Simulation summary

At the HSE06 level, PbZnCd$_{2}$SSe$_{3}$ (space group Pm) shows a mass per unit volume of 5.631 g cm⁻³, a nearest-neighbor distance averaged over all atoms of 2.562 Å, a lattice parameter a of 6.296 Å, a length of lattice vector b of 4.232 Å, a unit-cell parameter c of 8.527 Å and a ∠(a, c) of the conventional cell of 95.93 deg.
According to PBEsol, Ta$_{2}$NbSbO$_{10}$ (space group Pm) (remark: doubtful) has a hole effective mass (harmonic mean over directions) of 4.474 mₑ.
At the PBEsol level, K$_{2}$SnF$_{6}$ (space group P$\bar{3}$m1) shows a formation energy per atom of -2.75 eV per atom.
According to r2SCAN, a (001) surface slab of ZrS$_{2}$ (~13 Å thick) has an E$_{vac}$ − E$_{CBM}$ of 5.33 eV.
According to HSE12s, RuPtNi$_{2}$Si$_{8}$ (space group P$\bar{1}$) has an electronic density of states near the Fermi level (within about 0.4 eV) of 0.188 states/eV per atom.
According to HSE12s, MnFe$_{2}$Ni$_{3}$ (space group P4/mmm) has an electronic density of states near the Fermi level (within about 0.4 eV) of 0.406 states/eV per atom, a spin polarization near E$_{F}$ of -57.53 % and a highest spin moment of any atom of 3.992 μB.
At the r2SCAN level, Ta$_{4}$OsRu$_{3}$ (space group C2) shows a mass per unit volume of 15.80 g cm⁻³, a nearest-neighbor distance averaged over all atoms of 2.689 Å, a lattice parameter a of 5.409 Å, a length of lattice vector b of 9.244 Å, a unit-cell parameter c of 5.412 Å and a ∠(a, c) of the conventional cell of 109.0 deg.
According to MGGAC, the (1 0 0) surface of Hf$_{2}$Zr$_{3}$Rh$_{3}$ (space group Immm) (8.5 Å thin film) has an electronic density of states near the Fermi level (within about 0.2 eV) of 0.716 states/eV per atom.
At the HSE12 level, the $\mathrm{Sb_{Ag}}$ defect in delafossite AgInO$_{2}$ (1 in every 7 substituted) (remark: doubtful: differences from other cells or methods may come from unequal k-meshes, smearings or other settings) shows a highest spin moment of any atom of 0.323 μB.
At the r2SCAN+SOC level, the (11$\bar{2}$0) surface of Ga$_{4}$N$_{3}$P (space group R3m) (5.0 Å thin film) shows an IP of 5.33 eV.
At the PET-OMat-S (machine-learned potential) level, the neutral $\mathrm{Ni_{Fe}}$ defect (next to 4 Ni, 4 Pd and 4 Pt) in Fe$_{2}$Pt$_{2}$PdNi$_{3}$ (space group P4mm) (32-atom supercell, elemental reference states) shows a defect formation energy of 0.33 eV.
According to PET-OMAD-S (machine-learned potential), ordered Sr$_{2}$Al$_{2.5}$Ga$_{0.5}$ (space group Amm2) has a formation energy per atom of -0.25 eV per atom.
According to PET-OMAD-S (machine-learned potential), a neutral Al vacancy (site 2 of 4) in Hf3NbAl8 (space group R3m) (48-atom cell, from the pure elements) has a defect formation energy of 1.47 eV.
At the PET-OMAD-S (machine-learned potential) level, the $\mathrm{Lu_{Sc}}$ defect in ScZrSnC (space group P$\bar{3}$m1) (1 in every 8 substituted) shows a substitution energy E$_{sub}$ of 0.39 eV.
According to LDA, the (1 0 0) surface of ordered Zr$_{0.75}$Ti$_{0.25}$N (space group I4/mmm) (6.7 Å thin film) (remark: doubtful) has an electronic density of states near the Fermi level (within about 0.2 eV) of 0.399 states/eV per atom.
According to BEEF-vdW, ZrNbSn$_{2}$Te$_{4}$Se$_{4}$ (space group Pm) has an electronic density of states near the Fermi level (within about 0.4 eV) of 0.397 states/eV per atom.
At the r2SCAN level, Fe$_{3}$Sn (space group P6$_{3}$/mmc) shows an electronic density of states near the Fermi level (within about 0.4 eV) of 0.518 states/eV per atom, a spin polarization near E$_{F}$ of -25.71 % and a highest spin moment of any atom of 2.610 μB. In the lab, it shows an ordered moment of 2.2 μB (for Fe, saturation magnetisation).
At the HSE06 level, the $\mathrm{La_{Mg}}$ defect in Mg$_{2}$CdZn$_{2}$O$_{5}$ (space group I$\bar{4}$m2) (1 in every 10 substituted) (remark: doubtful: it includes the strain energy of another functional's geometry) shows a substitution energy E$_{sub}$ of -0.62 eV.
At the HSE06 level, Sc$_{8}$FeCu$_{2}$ (space group C2/m) shows an electronic density of states near the Fermi level (within about 0.4 eV) of 0.418 states/eV per atom.
According to r2SCAN, a neutral K-on-Rb antisite (next to 4 Bi, 1 Cs, 3 K and 3 Rb) in CsRb3K2Bi2 (space group P3m1) (32-atom cell, from the pure elements) has a defect formation energy of 0.00 eV.
At the HSE06 level, the neutral $\mathrm{O_{i}}$ defect in Mg$_{5}$Zn$_{2}$In (space group Fmmm) (calculated in a cell of 32 atoms) shows an electronic density of states near the Fermi level (within about 0.4 eV) of 0.319 states/eV per atom.
According to LDA, the (0001) surface of NiCu$_{2}$ (space group P$\bar{3}$m1) (12.2 Å thin film) has a workfunction of 5.31 eV.
At the r2SCAN level, the (1 1 0) surface of HfZr$_{4}$N (space group P$\bar{1}$) (7.4 Å thin film) shows a workfunction of 3.55 eV.
According to PBEsol, the $\mathrm{Tl_{In}}$ defect (site 1 of 2) in MgRh$_{4}$In$_{3}$ (space group I4/mmm) (8.33% Tl doping) has an electronic density of states near the Fermi level (within about 0.4 eV) of 0.274 states/eV per atom.
At the r2SCAN+rVV10 level, CaZnO$_{2}$ (space group Pmmn) shows a m$_{e}$* of 0.33 mₑ.
At the r2SCAN+D3(BJ)-ATM level, the neutral $\mathrm{Y_{In}}$ defect in Y$_{3}$PtAu$_{2}$In$_{3}$ (space group P31m) (calculated in a cell of 27 atoms) shows an electronic density of states near the Fermi level (within about 0.4 eV) of 0.483 states/eV per atom.
According to r2SCAN+SOC, BaSrZnAl (space group R3m) has an electronic density of states near the Fermi level (within about 0.4 eV) of 0.889 states/eV per atom.
According to HSE06, the (110) surface of SrMgLaIn (space group P4mm) (11.1 Å film) has an electronic density of states near the Fermi level (within about 0.2 eV) of 0.757 states/eV per atom.
According to r2SCAN+rVV10, the neutral $\mathrm{V_{Pt}}$ defect (site 1 of 5) in FePt$_{12}$In$_{3}$ (space group P4/mmm) (32-atom supercell, elemental reference states) has a defect formation energy of 1.79 eV.
At the r2SCAN level, a neutral Si vacancy in Co9B2Si4 (space group I-42m) (30-atom cell, from the pure elements) shows a defect formation energy of 2.99 eV.
At the HSE06 level, the (11$\bar{2}$0) surface of Sr$_{2}$NiCu$_{3}$Si$_{2}$ (space group P3m1) (4.1 Å thin film) shows a calculated band gap of 0.00 eV.
At the PBEsol level, N substituting for O in LiFeC2O6 (space group R-3) (1 in 24) (remark: not the ground state) shows a cell spin magnetic moment of 19 μB and a highest spin moment of any atom of 3.941 μB.